Computed values

According to MACE-MPA-0 (machine-learned potential), rhombohedral ScLaBiFeO6 [R3] (remark: not the ground state) has an elastic constant C44 of 51.60 GPa, a highest zone-centre vibration of the computed cell of 602.2 cm⁻¹, an energy of mixing from ScBi2FeO6 and ScLa2FeO6 in the R3 structure of 19.43 meV/atom, a Poisson's ratio (Hill average) of 0.294, a longitudinal speed of sound in a polycrystal of 5.169 km/s and a transverse speed of sound in a polycrystal of 2.790 km/s.
At the GFN1-xTB (tight binding) level, rhombohedral ordered In0.25Ga0.25Al0.5P [R3m] shows a volume of 22.7 Å³/atom.
At the PBEsol level, a neutral vacancy on the N sublattice (VN) (site 6 of 8) in monoclinic GeSi2N4 [Pm] (supercell size: 28 atoms) (remark: doubtful) shows a net spin moment of the cell of 0.402 μB and a largest spin moment on one atom of 0.039 μB.
According to PBE, a (100)-oriented film of manganese phosphide (MnP) (≈8 Å thick, P → As substitution at the outermost P sites) has a density of states within about 0.2 eV of the Fermi level of 0.703 states/eV per atom, a spin polarisation near the Fermi level of -13.28 % and a largest spin moment on one atom of 2.709 μB.
According to SevenNet-l3i5+D3(BJ) (machine-learned potential), BeIBr [Ima2] has an energy of mixing from BeBr2 and BeI2 in the Ibam structure of 3.597 meV/atom.
According to r2SCAN, the (010) face of hexagonal TiMoGe2 [P-6m2] (6.1 Å thick layer) (remark: doubtful: it includes the strain energy of another functional's geometry) has a surface energy of 1.65 J/m2.
According to r2SCAN+D3(BJ), an atomically thin sheet of monoclinic In3Se2S [Cm] (layer count 1) has a formation energy of -0.63 eV/atom.
According to BLYP, trigonal Cd3STe2 [P31m] has a formation energy of -0.57 eV/atom.
According to PET-OMat-S (machine-learned potential), the (11-20) face of rhombohedral ordered AlP0.8As0.2 [R3m] (5.8 Å thick layer) has a surface energy of 0.88 J/m2.
At the PBEsol level, monoclinic ordered In0.25Al0.75N [Cm] shows a volume of 11.6 Å³/atom.
According to r2SCAN, tetragonal BaNiS2 [P4/nmm] has a density of states within about 0.2 eV of the Fermi level of 0.403 states/eV per atom.
At the PBEsol level, tetragonal SrPbZrHfO6 [I-4] (remark: doubtful: the cell and its end members may not have kept one structure) shows an energy of mixing from Sr2ZrHfO6 and Pb2ZrHfO6 in the I4/m structure of -1.299 meV/atom.
At the PBE level, Mg-site Sb (SbMg) (site 1 of 2) in trigonal ordered Mg0.5Zn0.5O [P3m1] (1 out of 8) shows a substitution energy of 5.45 eV.
At the HSE06 level, a sheet of 3R-MoSe2 [R3m] (2 layers) shows a computed band gap of 1.64 eV. Experimentally, MoSe2 (3-layer polytype, R3m) has an optical gap of 1.51 eV (nanostructure, 2 layers, photoluminescence).
At the r2SCAN+D3(BJ) level, CdZn3O4 [Amm2] shows an electron effective mass of 0.16 m_e.
According to PBE, the (010) surface of TiPdSi2 [Pmc21] (9.5 Å film) (remark: doubtful: it includes the strain energy of another functional's geometry) has a surface energy of 1.26 J/m2.
At the PBEsol level, monoclinic Na3Li3Cl4Br2 [C2/m] (remark: doubtful) shows a hole mass (harmonic mean over directions) of 1.711 m_e.
According to mBJ, orthorhombic AgMg2GaSe4 [Pmn2_1] has an electron effective mass of 0.25 m_e.
At the optB86b-vdW level, an atomically thin sheet of orthorhombic ordered GeS0.5Se0.5 [Pmc2_1] (2L) shows a computed smallest direct gap of 1.302 eV. As measured, bulk GeS0.5Se0.5 (alloy, Pnma) has a smallest direct gap of 1.38 eV (polarised absorption and photoreflectance).
According to WC, the (11-20) face of rhombohedral ordered Cs0.5Rb0.5F [R-3m] (6.3 Å thick layer) has an ionization potential of 4.57 eV.
At the rVV10 level, a neutral Sc vacancy (site 1 of 2) in Sc2PbSnO6 [R3] (30-atom cell, from the pure elements) (remark: doubtful: it includes the strain energy of another functional's geometry) shows a formation energy of 9.91 eV.
At the PET-OMat-S (machine-learned potential) level, orthorhombic TiMoSi4 [F222] shows a volume of 13.8 Å³/atom.
At the PBEsol level, rhombohedral MnCoS2 [R-3m] shows a density of states within about 0.2 eV of the Fermi level of 0.729 states/eV per atom, a mean Fermi velocity of 3.164 10⁵ m/s, a spin polarisation near the Fermi level of -45.38 % and a largest spin moment on one atom of 3.667 μB.
According to PBE, the (111) surface of Mo [Im-3m] (7.3 Å film) has a work function of 4.08 eV. As measured, it has a work function of 4.55 eV (bcc, single crystal, (111) face).